Calculated properties

With PET-OMat-S (machine-learned potential), we obtain for Sr2AgAuBi2 in P-4m2 (under uniaxial strain of +2% in the [100] direction, other dimensions fixed) an E_strain of 2.582 meV atom⁻¹ and a σ_uniaxial (tensile > 0) of 1.275 GPa.
Calculations on ordered Pb2CdTe2.5Se0.5 in C2/m ((001) biaxial strain, ε = -2%) with PBE0 yield a volume per atom of 31.0 Å^3/atom.
Calculations on BaSnO2Br2 in P4mm with rev-vdW-DF2 yield a volume per atom of 22.1 Å^3/atom.
Calculations on WV2O6 in C2 (AFM stacking of FM (110) layers) with DFT-r2SCAN yield a max. atomic spin moment ms of 1.350 μB. As measured, WV2O6 (P42/mnm) has an ordered moment of 0.9 μB (for V, neutron powder diffraction).
Calculations on ZrV2SiC4 in P3m1 with DFT-r2SCAN yield an E_f of -0.12 eV per atom.
Calculations on PbPr2Sc2O7 in I4/mmm (at 6 GPa) with DFT-PBEsol yield a volume per atom of 13.2 Å^3/atom.
With MACE-MPA-0 (machine-learned potential), we obtain for chromium trihydride (CrH3) in Pm-3m a bulk elastic modulus of 127 GPa.
With HSEsol+SOC, we obtain for CaPt2As in I-42d a DOS near EF (about ±0.2 eV) of 0.241 states/eV per atom.
Calculations on arsenic dioxide (AsO2) in Pmna with rev-vdW-DF2 yield a computed bandgap energy of 0.00 eV.
Calculations on Ba2CuSi2O7 in P-421m (at 6 GPa) with DFT-HSE06 yield a volume per atom of 14.4 Å^3/atom. In experiments on Ba2CuSi2O7 (P-421m) at ambient pressure, the volume is 15.19 Å³/atom (diffraction).
With AK13, we obtain for BaAs in P-6m2 an average high-frequency dielectric constant of 6.691 and an orientationally averaged refractive index in the long-wavelength limit of 2.587.
With DFT-PBEsol, we obtain for NaCrTe2 in P-3m1 an elastic constant C44 of 20.52 GPa, a max. atomic spin moment ms of 3.026 μB, a Voigt-Reuss-Hill Poisson ratio ν_VRH of 0.260, a longitudinal sound velocity vl (polycrystalline) of 3.609 km/s, an aggregate shear-wave velocity VS of 2.056 km/s and a θD from elastic constants of 231.5 K.